Simulation summary

DFT (LDA) predicts that hcp Hf (space group P63/mmc, hexagonal) has an elastic tensor component C33 of 215 GPa, an elastic tensor component C44 of 46.4 GPa and an elastic tensor component C66 of 57.0 GPa. In experiments on it, the C33 is 197 GPa (hexagonal, single crystal, 298 K), the C44 is 55.7 GPa (single crystal, 300 K) and the C66 is 52 GPa (single crystal, 298 K).

PBE0 predicts that SnNb2C MAX phase has an elastic tensor component C33 of 302 GPa, an elastic tensor component C44 of 129 GPa and an elastic tensor component C66 of 94.0 GPa.